Within PBE+U, a N_O center in MgZnO2 (space group R-3m) (in-plane biaxial strain of -3%, (0001) orientation (pseudocubic {111}), 1-in-14 substitution) is found to have a net spin magnetic moment per cell of 1 μB and a maximum local spin moment of 0.419 μB.

CsKH2F4 (space group I422) was studied in PET-MAD-S 1.6 (machine-learned potential), where its lowest zone-center optical phonon frequency (negative if imaginary) equals -27.30 cm⁻¹.

The (100) surface plane of Zn2SeS (space group Pmn21) (5.8 Å slab) was studied in GGA-PBEsol, where its calculated bandgap energy equals 2.5 eV.

Within PET-OMAD-S (machine-learned potential), the (11-20) surface of Ti2CN (space group R-3m) (7.6 Å film) is found to have a surface formation energy of 3.5 J/m2.

Within GGA-PBE, the (100) surface plane of R-niobia (13.0 Å slab) is found to have a surface formation energy of 0.6 J/m2.

The (010) surface of PtPd2Hg (space group C2/m) (7.3 Å film) was studied in vdW-DF-C09, where its workfunction equals 4.5 eV.

The (100) surface plane of ruthenium diboride (RuB2) (space group Pmmn) (8.6 Å slab) was studied in GGA-PBEsol, where its workfunction equals 5.1 eV.

Within r2SCAN meta-GGA, a Ru_Ir center in IrPtSi2 (space group Pmn21) (Ru doping level: 12.5%) (remark: doubtful: the average over energy may be far from the value at the Fermi level itself, and can even change the other way) is found to have a DOS within ~0.4 eV of EF of 0.149 states/eV per atom.

Within PET-OMat-S (machine-learned potential), AlBAs2 (space group P-4m2) is found to have a cell volume per atom of 19 Å3/atom.

Within GGA-PBEsol, the (001) surface plane of W2MoSi6 (space group C222) (6.6 Å slab) is found to have a mean NN distance of 2.514 angstrom, a slab thickness d between the centres of the outermost atoms of 4.521 angstrom and a closest atom–atom distance of 2.441 angstrom.

Within GGA-PBEsol, AgAu3 (space group Pm-3m) is found to have a cell volume per atom of 17 Å3/atom.

Within GGA-PBE, the (10-10) surface plane of HfTi2N3 (space group P-3m1) (8.0 Å slab) is found to have a mean NN distance of 2.033 angstrom, a slab thickness d between the centres of the outermost atoms of 6.821 angstrom and a closest atom–atom distance of 1.953 angstrom.

A Cd_Ag center in LiAg2Ga (space group Fm-3m) (1 out of 16) was studied in GGA-PBEsol, where its DOS within ~0.4 eV of EF equals 0.266 states/eV per atom.

Within DFT-LDA, a neutral V_S center in a sheet of tungsten(IV) sulfide (WS2) (supercell of 36 atoms) is found to have an ionisation energy of 6.0 eV.

The (001) surface plane of tin monocarbide (SnC) (space group Pnnm) (7.1 Å slab) was studied in PW91, where its calculated bandgap energy equals 0.0 eV.

Within GGA-PBEsol, Co substituting for Ni (9-fold site) in Ni2Al5 (space group P63/mmc) (1 in 8) is found to have a DOS within ~0.4 eV of EF of 0.358 states/eV per atom.

The (100) surface plane of tetragonal caesium superoxide (space group I4/mmm) (8.9 Å slab) was studied in r2SCAN meta-GGA (remark: doubtful: it includes the strain energy of another functional's geometry), where its surface formation energy equals 0.2 J/m2.

Within MACE-MPA-0 (machine-learned potential), TaNbAsP (space group P3m1) is found to have an elastic modulus C44 of 142.0 GPa, a Poisson's ratio (Hill) of 0.256, a longitudinal wave velocity of the polycrystalline aggregate of 5.826 km s⁻¹, a transverse sound velocity vt of the polycrystalline aggregate of 3.335 km s⁻¹ and a Debye temperature from elastic constants of 434.7 K.

Within GGA-PBEsol, Sr substituting for Rb in RbFe2As2 (space group I4/mmm) (1 in 5) is found to have a substitutional energy of -1.0 eV.

Within PET-OMat-S (machine-learned potential), the (001) surface plane of Ti2MoSi6 (space group C222) (19.4 Å slab) is found to have a surface formation energy of 1.7 J/m2.

Within GGA-PBE, the (11-20) surface of PdNi (space group R-3m) (5.4 Å film) is found to have a workfunction of 4.7 eV.

Within GGA-PBE, a (11-20)-cut slab of GaAlAs2 (slab thickness ca. 8 Å, Miller indices {110} in the underlying cubic lattice, P substitution at the outermost As positions) is found to have an ionisation energy of 5.3 eV.

A 2D slab of Mn2SbPSe6 (space group R3) (1L) was studied in MACE-MPA-0 (machine-learned potential) (remark: doubtful: it includes the strain energy of another functional's geometry), where its enthalpy of formation equals -0.3 eV/atom.

Within GGA-PBEsol, a neutral Si_Ge center in Si4GeSn3 (space group R3m) (supercell of 32 atoms) is found to have a DOS within ~0.4 eV of EF of 0.148 states/eV per atom.

Within rSCAN, a (111)-cut slab of elemental cadmium (Cd) (thickness ≈ 13 Å, Sb substituted for the outermost Cd) (remark: doubtful) is found to have a workfunction of 4.5 eV.

A (111)-cut slab of elemental iron (Fe) (~7 Å thick) was studied in r2SCAN meta-GGA, where its DOS within ~0.2 eV of EF equals 0.740 states/eV per atom, its electron spin polarization in an energy window around EF equals -63.80 % and its maximum local spin moment equals 2.966 μB.

Within GGA-PBEsol, the (010) surface plane of HfMoAs4 (space group Cm) (10.1 Å slab) is found to have a workfunction of 4.5 eV.

Within GGA-PBE, InGaNAs (space group P3m1) is found to have a DOS within ~0.2 eV of EF of 0.105 states/eV per atom.

As measured, CdAl2S4 (I-4) has a volume of 22.82 Å³/atom (diffraction). spinel cadmium aluminum sulfide was studied in r²SCAN+rVV10, where its cell volume per atom equals 19 Å3/atom.

The (001) surface plane of Ni3Bi4 (space group C2/m) (16.3 Å slab) was studied in GGA-PBEsol, where its surface formation energy equals 0.4 J/m2.

Within B3LYP, the (11-20) surface plane of Al2AsBi (space group P3m1) (12.8 Å slab) is found to have an electron affinity χ of 3.3 eV.

Measurements on bulk InN (P63mc) find a band gap of 0.7 eV (300 K, direct). The (11-20) surface plane of indium mononitride (InN) (5.4 Å slab) was studied in PW91, where its calculated Eg (direct) equals 0.376 eV.